DFT results

GaNi$_2$Tb$_6$ (space group Immm) | PBE | lattice parameter a: 9.235 angstrom | unit-cell parameter b: 9.639 angstrom | length of lattice vector c: 10.02 angstrom
Ag$_3$AuO$_6$V$_2$ (space group Pc) | PBE+U | lattice parameter a: 5.378 angstrom | unit-cell parameter b: 6.310 angstrom | length of lattice vector c: 10.62 angstrom | angle β between the conventional lattice vectors a and c: 113.2 °
MgAl2O4 (space group R3m), -0.5% biaxial strain in the (0001) plane | PBE | lattice parameter a: 5.719 angstrom | length of lattice vector c: 14.23 angstrom | mass per unit volume: 3.516 g/cm3 | mean distance to the closest neighbouring atom: 1.876 angstrom | shortest center-to-vertex distance in the O coordination polyhedron: 1.828 angstrom | longest O–X distance (X = first-shell neighbor): 2.059 angstrom [measured: unstrained MgAl2O4 (spinel, Fd-3m): density = 3.55 g/cm³ (given as specific gravity)]
WMo3N4 (space group P2/m), +1% uniaxial strain along [010] | PBEsol | lattice parameter a: 4.892 angstrom | unit-cell parameter b: 2.864 angstrom | length of lattice vector c: 5.650 angstrom | mass per unit volume: 11.07 g/cm3 | mean distance to the closest neighbouring atom: 2.160 angstrom | shortest center-to-vertex distance in the W coordination polyhedron: 2.156 angstrom
bixbyite In$_2$O$_3$ (space group Ia$\bar{3}$) | PBE | lattice parameter a: 10.30 angstrom | mass per unit volume: 6.755 g/cm3 | mean distance to the closest neighbouring atom: 2.170 angstrom [measured: a = 10.118 Å (bcc cubic), density = 7.17 g/cm³ (cubic bixbyite, 298 K)]
Co$_2$Fe$_3$Mn (space group P$\bar{3}$m1), under biaxial strain of +0.5% in the (0001) plane | PBEsol | lattice parameter a: 3.974 angstrom | length of lattice vector c: 4.826 angstrom | mass per unit volume: 8.563 g/cm3 | mean distance to the closest neighbouring atom: 2.410 angstrom | shortest center-to-vertex distance in the Co coordination polyhedron: 2.409 angstrom | longest Co–X distance (X = first-shell neighbor): 2.432 angstrom
ordered Si$_{0.5}$Ge$_{0.25}$Sn$_{0.25}$ (space group R3m) | PBEsol | lattice parameter a: 4.080 angstrom | length of lattice vector c: 20.00 angstrom | mass per unit volume: 4.275 g/cm3 | mean distance to the closest neighbouring atom: 2.422 angstrom
ordered VAs$_{0.5}$P$_{3.5}$ (space group Cc) | PBE | lattice parameter a: 5.325 angstrom | unit-cell parameter b: 11.14 angstrom | length of lattice vector c: 11.13 angstrom | angle β between the conventional lattice vectors a and c: 95.90 °
O$_6$Pb$_2$TiZr (space group I4/m), under biaxial strain of +1.5% in the (001) plane | PBEsol | lattice parameter a: 5.737 angstrom | length of lattice vector c: 8.027 angstrom | mass per unit volume: 8.165 g/cm3 | mean distance to the closest neighbouring atom: 2.116 angstrom | shortest center-to-vertex distance in the Pb coordination polyhedron: 2.652 angstrom | longest Pb–X distance (X = first-shell neighbor): 3.071 angstrom
rhombohedral GeTe | r²SCAN | lattice parameter a: 4.187 angstrom | length of lattice vector c: 11.03 angstrom | mass per unit volume: 5.956 g/cm3 | mean distance to the closest neighbouring atom: 2.814 angstrom | shortest center-to-vertex distance in the Ge coordination polyhedron: 2.814 angstrom | longest Ge–X distance (X = first-shell neighbor): 3.292 angstrom [measured: a = 4.156, c = 10.663 Å (rhombohedral), density = 6.2 g/cm³ (approximate)]
C$_2$NbSi (space group P3m1), +2% uniaxial deformation along [11$\bar{2}$0] | PBEsol | lattice parameter a: 3.207 angstrom | length of lattice vector c: 21.63 angstrom | mass per unit volume: 4.937 g/cm3 | mean distance to the closest neighbouring atom: 1.963 angstrom | shortest center-to-vertex distance in the C coordination polyhedron: 1.896 angstrom | longest C–X distance (X = first-shell neighbor): 2.162 angstrom
Ag$_3$Cu$_3$Sn$_2$ (space group Pm), under biaxial strain of +2% in the (100) plane | PBE | lattice parameter a: 5.054 angstrom | unit-cell parameter b: 4.690 angstrom | length of lattice vector c: 5.843 angstrom | mass per unit volume: 9.014 g/cm3 | mean distance to the closest neighbouring atom: 2.795 angstrom | shortest center-to-vertex distance in the Sn coordination polyhedron: 2.790 angstrom
AuIrNi$_2$ (space group Pmmm), under 1.5 GPa pressure | PBE | lattice parameter a: 2.729 angstrom | unit-cell parameter b: 3.557 angstrom | length of lattice vector c: 5.566 angstrom | mass per unit volume: 15.56 g/cm3 | mean distance to the closest neighbouring atom: 2.574 angstrom | shortest center-to-vertex distance in the Ir coordination polyhedron: 2.568 angstrom
CoGeNiSi (space group P2$_1$), under biaxial strain of +1% in the (001) plane | PBE | lattice parameter a: 4.625 angstrom | unit-cell parameter b: 4.604 angstrom | length of lattice vector c: 4.541 angstrom | mass per unit volume: 7.499 g/cm3 | mean distance to the closest neighbouring atom: 2.380 angstrom | shortest center-to-vertex distance in the Ge coordination polyhedron: 2.393 angstrom
ordered W$_{0.5}$Mo$_{0.5}$O$_3$, two-dimensional (2D) nanosheet, uniaxial strain of -1% in the sheet plane, transverse to the shortest primitive vector | PBE | lattice parameter a: 3.733 angstrom | unit-cell parameter b: 3.812 angstrom | mean distance to the closest neighbouring atom: 1.788 angstrom | geometric thickness (center to center of the outermost atoms): 6.461 angstrom | shortest center-to-vertex distance in the O coordination polyhedron: 1.678 angstrom | longest O–X distance (X = first-shell neighbor): 1.993 angstrom
Y5Ni2Bi (space group I4/mcm), -2.4% biaxial strain in the (001) plane | PBEsol | lattice parameter a: 7.417 angstrom | length of lattice vector c: 13.90 angstrom | mass per unit volume: 6.695 g/cm3 | mean distance to the closest neighbouring atom: 2.881 angstrom | shortest center-to-vertex distance in the Ni coordination polyhedron: 2.757 angstrom | longest Ni–X distance (X = first-shell neighbor): 2.902 angstrom
Co$_3$Fe$_5$Pt$_2$ (space group P4/mmm), under biaxial strain of -2% in the (001) plane | PBEsol | lattice parameter a: 2.675 angstrom | length of lattice vector c: 16.48 angstrom | mass per unit volume: 11.91 g/cm3 | mean distance to the closest neighbouring atom: 2.482 angstrom | shortest center-to-vertex distance in the Fe coordination polyhedron: 2.378 angstrom | longest Fe–X distance (X = first-shell neighbor): 3.017 angstrom
Ag$_2$O$_3$Te (space group C2/m) | PBEsol | lattice parameter a: 11.56 angstrom | unit-cell parameter b: 6.138 angstrom | length of lattice vector c: 7.460 angstrom | mass per unit volume: 5.906 g/cm3 | mean distance to the closest neighbouring atom: 2.015 angstrom | angle β between the conventional lattice vectors a and c: 123.7 °
Cr$_5$I$_4$P$_4$ (space group P3m1), under biaxial strain of +1% in the (0001) plane | PBEsol | lattice parameter a: 7.355 angstrom | length of lattice vector c: 5.822 angstrom | mass per unit volume: 5.428 g/cm3 | mean distance to the closest neighbouring atom: 2.456 angstrom | shortest center-to-vertex distance in the Cr coordination polyhedron: 2.317 angstrom | longest Cr–X distance (X = first-shell neighbor): 2.753 angstrom
WC-type NNb, under biaxial strain of -1.6% in the (0001) plane | PBE | lattice parameter a: 2.912 angstrom | length of lattice vector c: 2.898 angstrom | mass per unit volume: 8.341 g/cm3 | mean distance to the closest neighbouring atom: 2.220 angstrom | shortest center-to-vertex distance in the Nb coordination polyhedron: 2.220 angstrom | longest Nb–X distance (X = first-shell neighbor): 2.220 angstrom [measured: unstrained NNb (WC type, P-6m2): a = 2.95 Å (Nb-rich limit of homogeneity range); unstrained NNb (cubic, Fm-3m): density = 8.47 g/cm³ (298 K)]
H2SnMoO6 (space group R-3) | PBE | lattice parameter a: 4.686 angstrom | length of lattice vector c: 14.30 angstrom | mass per unit volume: 5.729 g/cm3 | mean distance to the closest neighbouring atom: 1.563 angstrom
C$_4$GeSi$_3$Sn$_2$ (space group Cm), under biaxial strain of +1% in the (001) plane | r²SCAN | lattice parameter a: 5.986 angstrom | unit-cell parameter b: 3.461 angstrom | length of lattice vector c: 14.38 angstrom | mass per unit volume: 4.980 g/cm3 | mean distance to the closest neighbouring atom: 2.020 angstrom | strain perpendicular to the (001) plane: -0.351 %
Co$_7$Ge$_7$PtSi (space group Cm), under biaxial strain of -1% in the (010) plane | PBEsol | lattice parameter a: 11.94 angstrom | unit-cell parameter b: 6.548 angstrom | length of lattice vector c: 5.283 angstrom | mass per unit volume: 9.195 g/cm3 | mean distance to the closest neighbouring atom: 2.312 angstrom | shortest center-to-vertex distance in the Co coordination polyhedron: 2.283 angstrom
rock-salt AgCl, under biaxial strain of +1.6% in the (111) plane | PBEsol | lattice parameter a: 5.454 angstrom | mass per unit volume: 5.876 g/cm3 | mean distance to the closest neighbouring atom: 2.727 angstrom | shortest center-to-vertex distance in the Ag coordination polyhedron: 2.727 angstrom | longest Ag–X distance (X = first-shell neighbor): 2.727 angstrom | strain perpendicular to the (111) plane: -2.759 % [measured: unstrained AgCl (chlorargyrite, Fm-3m): density = 5.571 g/cm³ (X-ray); unstrained AgCl (cubic, Fm-3m): a = 5.55 Å]